crystal, symmetry, experiment, theory, result
PbBrF (lead bromofluoride), P4/nmm, -, HSEsol, calculated minimum direct band gap 3.37 eV; theoretical density 7.85 g cm⁻³; ΔE vs. competing phases -32 meV atom⁻¹
KSiBS4, I222, -, HSE06 hybrid DFT, calculated minimum direct band gap 4.18 eV
LiLuO2, P2_1/c, -, HSE06 hybrid DFT, calculated minimum direct band gap 6.05 eV
Lu2CdSnO6, Cm, -, r2SCANh, calculated minimum direct band gap 3.47 eV; theoretical density 8.71 g cm⁻³
LaBiI6, P-6, -, HSE06 hybrid DFT, calculated minimum direct band gap 2.58 eV
Co2IO6, R3, -, HSE06 hybrid DFT, calculated minimum direct band gap 3.02 eV
MgIn2Se4 (magnesium indium selenide), P2_1/m, -, r2SCAN meta-GGA, calculated minimum direct band gap 1.51 eV
TlPbF3, R3c, -, r2SCAN+rVV10, calculated minimum direct band gap 4.04 eV
Li3NbO4, I-42m, -, HSE06 hybrid DFT, calculated minimum direct band gap 6.98 eV
S3Cl, P-1, -, r2SCAN+D4, calculated minimum direct band gap 2.13 eV
MgSn(CO3)2, R-3, -, r2SCAN meta-GGA, calculated minimum direct band gap 4.23 eV
PdBrCl, C2, -, HSE06 hybrid DFT, calculated minimum direct band gap 2.42 eV
BaZnF4 (barium zinc fluoride), I4/mcm, -, DFT (PBE), calculated minimum direct band gap 4.48 eV
BaLu2ZnO5, Immm, -, r2SCAN meta-GGA, calculated minimum direct band gap 3.40 eV
Cs2CuF5, I4/mmm, -, DFT (PBE), calculated minimum direct band gap 0.06 eV
CsGaO2, Fd-3m, -, HSE06 hybrid DFT, calculated minimum direct band gap 4.78 eV; theoretical density 5.21 g cm⁻³; ΔE vs. competing phases 51 meV atom⁻¹
CdPt3O6, Cmmm, -, r2SCAN meta-GGA, calculated minimum direct band gap 0.43 eV
Cs5Zr2Br2F11, C2/m, -, HSE06 hybrid DFT, calculated minimum direct band gap 5.29 eV
Rb2ZrF6 (rubidium hexafluorozirconate), P-3m1, -, HSE06 hybrid DFT, calculated minimum direct band gap 9.12 eV
RbLu2AuO4, P-3m1, -, HSE06 hybrid DFT, calculated minimum direct band gap 3.63 eV; theoretical density 8.99 g cm⁻³
Rb2SnO2, P212121, -, DFT (PBE), calculated minimum direct band gap 2.23 eV
TlV5S8, Cm, -, r2SCAN meta-GGA, calculated minimum direct band gap 0.48 eV
RbCoO2, C222, -, r2SCAN+U, calculated minimum direct band gap 1.50 eV
Rb2NaGaBi2, Ibam, -, DFT (PBE), calculated minimum direct band gap 0.09 eV
NaCaBN2, Cmcm, -, HSE06 hybrid DFT, calculated minimum direct band gap 3.29 eV; theoretical density 2.50 g cm⁻³
K2AuAs, Cmcm, -, HSE06 hybrid DFT, calculated minimum direct band gap 1.56 eV; theoretical density 4.80 g cm⁻³; ΔE vs. competing phases -51 meV atom⁻¹
TaO2F (tantalum dioxide fluoride), Pc, "TaO2F (Pm-3m): optical gap = 4.1 eV (powder, diffuse reflectance)", HSE06 hybrid DFT, calculated minimum direct band gap 5.68 eV
BeTeO4, I-4, -, HSE06 hybrid DFT, calculated minimum direct band gap 5.18 eV; theoretical density 3.61 g cm⁻³
BiMgS2Br, C2/m, -, HSE06 hybrid DFT, calculated minimum direct band gap 3.14 eV
CuSe2Cl, P2_1/c, band gap = 1.45 eV, HSE06 hybrid DFT, calculated minimum direct band gap 1.64 eV
MgFeGaTe4, Pm, -, HSE06 hybrid DFT, calculated minimum direct band gap 1.19 eV
MgBe2Se3, C2, -, HSE06 hybrid DFT, calculated minimum direct band gap 3.66 eV